Task: estimate the r2SCAN+rVV10 result for Tl2HgSiPo4 (No. 121).
Answer: bulk modulus 27 GPa

Q: What does DFT (r2SCAN) give for IrFe3N (No. 221)?
A: The net magnetic moment is 1.90 μB/atom.

Q: What does hybrid DFT (HSE06) give for LiKS2O7 (No. 5)?
A: The formation energy is -1.71 eV/atom.

Q: What does r2SCAN+rVV10 give for ScTlCs2F6 (No. 225)?
A: The density is 5.20 g/cm³, the energy above competing phases is 1 meV/atom and the cohesive energy is 4.72 eV/atom.

Q: What does DFT (PBE) give for Pt2PrB (No. 180)?
A: The density is 12.77 g/cm³, the energy above competing phases is -59 meV/atom and the states at Fermi level is 0.27 per eV per atom.

Task: estimate the r2SCAN+rVV10 result for VLaNaO4 (No. 129).
Answer: largest atomic moment 0.66 μB, magnetisation 0.00 T and lead of parallel spins over the best other order -70 meV per magnetic atom

Q: What does r2SCAN+rVV10 give for Cu2OCl2 (No. 70)?
A: The volume is 17.0 Å³/atom.
Experimentally, Cu2OCl2 (Fddd) has a volume of 17.32 Å³/atom (293 K, diffraction).

Task: estimate the r2SCAN+U result for Co2Na5F12 (No. 1).
Answer: calculated band gap 1.11 eV

Q: What does r2SCAN+U give for FeRbF4 (No. 57)?
A: The net magnetic moment is 0.00 μB/atom.

Q: What does PBE+U give for TaFeRa2O6 (No. 123)?
A: The density is 8.72 g/cm³.

Task: estimate the DFT (r2SCAN) result for Mn2V3Ge3O (No. 193).
Answer: density 7.15 g/cm³, energy above competing phases 93 meV/atom and cohesive energy 4.52 eV/atom

Task: estimate the DFT (r2SCAN) result for HfFeCu2S4 (No. 7).
Answer: net magnetic moment 0.00 μB/atom

Q: What does DFT (r2SCAN) give for Nb5Ba2O9 (No. 123)?
A: The formation energy is -2.83 eV/atom.

Task: estimate the r2SCAN+U result for Re2CoO8 (No. 164).
Answer: volume 16.3 Å³/atom

Task: estimate the DFT (PBE) result for Nb2CrSe4 (No. 12).
Answer: volume 19.8 Å³/atom
When it is measured, the volume is 19.17 Å³/atom (diffraction).

Q: What does DFT (r2SCAN) give for GdNb2Mo2H4 (I4/mmm)?
A: The volume is 11.8 Å³/atom.

Task: estimate the r2SCAN+rVV10 result for SnMgLi5Sb (No. 160).
Answer: net magnetic moment 0.00 μB/atom

Q: What does r2SCAN+rVV10 give for CrLi2Se2Br (No. 166)?
A: The density is 4.51 g/cm³, the energy above competing phases is 7 meV/atom and the cohesive energy is 3.63 eV/atom.

Task: estimate the DFT (PBE) result for Ga4Mg4Y3 (No. 71).
Answer: net magnetic moment 0.00 μB/atom

Q: What does DFT (r2SCAN) give for MoHgO4 (No. 15)?
A: The density is 7.24 g/cm³, the energy above competing phases is -63 meV/atom and the cohesive energy is 4.49 eV/atom.

Q: What does vdW-DF-cx give for TlSbP2Se6 (R3)?
A: The formation energy is -0.15 eV/atom.

Q: What does r2SCAN+U give for VRa2Si2O7Br (No. 100)?
A: The largest atomic moment is 1.53 μB, the magnetisation is 0.00 T and the lead of parallel spins over the best other order is -3 meV per magnetic atom.

Task: estimate the DFT (r2SCAN) result for NiRb3F7 (No. 127).
Answer: net magnetic moment 0.00 μB/atom

Q: What does DFT (r2SCAN) give for Al2Ni2Ca (No. 139)?
A: The density is 4.10 g/cm³, the energy above competing phases is 188 meV/atom, the cohesive energy is 4.07 eV/atom and the states at Fermi level is 0.62 per eV per atom.

Q: What does DFT (r2SCAN) give for NbRhO4 (No. 12) (without spin polarization)?
A: The volume is 11.1 Å³/atom.

Q: What does r2SCAN+rVV10 give for hexagonal BiRb3?
A: The volume is 50.3 Å³/atom.

Q: What does DFT (r2SCAN) give for GaAuBa (No. 194)?
A: The size of the spin polarisation at Fermi level is 38 %.

Task: estimate the DFT (PBE) result for FeSc (No. 221).
Answer: density 5.39 g/cm³, energy above competing phases 191 meV/atom, cohesive energy 4.53 eV/atom and states at Fermi level 1.75 per eV per atom

Q: What does DFT (r2SCAN) give for NiSc2Si6 (No. 139)?
A: The net magnetic moment is 0.00 μB/atom.

Q: What does hybrid DFT (HSE06) give for MoCa2SrO6 (No. 146)?
A: The calculated band gap is 4.06 eV.

Task: estimate the DFT (r2SCAN) result for Ni3MgCuO5 (No. 5).
Answer: largest atomic moment 1.60 μB, magnetisation 0.00 T and lead of parallel spins over the best other order -114 meV per magnetic atom

Q: What does diffusion Monte Carlo on cohesion (with LDA's fixed nodes, against r2SCAN) give for sinoite (Si2ON2)?
A: The correction by diffusion Monte Carlo to the cohesive energy is 0.05 eV per atom.